First-principles data

DFT (PBEsol) gives Li₂NaInI₄ [P2/m] a hole effective mass (harmonic mean over directions) of 0.661 m_0, a G_VRH of 9.15 GPa, a VRH Young's modulus of 23.76 GPa, a Poisson's ratio (Hill) of 0.298 and a polycrystalline longitudinal sound velocity of 2.689 km/s. In the lab, unstrained TaB (Cmcm) shows a volume of 11.21 Å³/atom (diffraction). DFT (LDA) predicts that TaB [Cmcm] (-0.8% biaxial strain in the (001) plane) has a V/N of 10.8 Å^3/atom. DFT (PBEsol) gives LuAgO [P4/nmm] (remark: without LO-TO splitting) a highest phonon wavenumber at q = 0 (without LO–TO splitting) of 568 cm-1. PBEsol on HSE06 bands with spin–orbit coupling predicts that BeZnSeTe [Pmm2] (+1.5% uniaxial strain along [001]) has an isotropic average of the electron mobility at T = 300 K of 376.7 cm²/(V s), an electron mobility along the stress direction at 300 K of 368.4 cm²/(V s), an electron mobility μ_e at 300 K averaged over directions normal to the stress axis of 380.8 cm²/(V s), a Tr(μ_h)/3 at T = 300 K of 194.1 cm²/(V s), a 300 K mobility of holes in the loading direction of 141.8 cm²/(V s) and a μ_p (⊥ stress, avg., 300 K) of 220.3 cm²/(V s).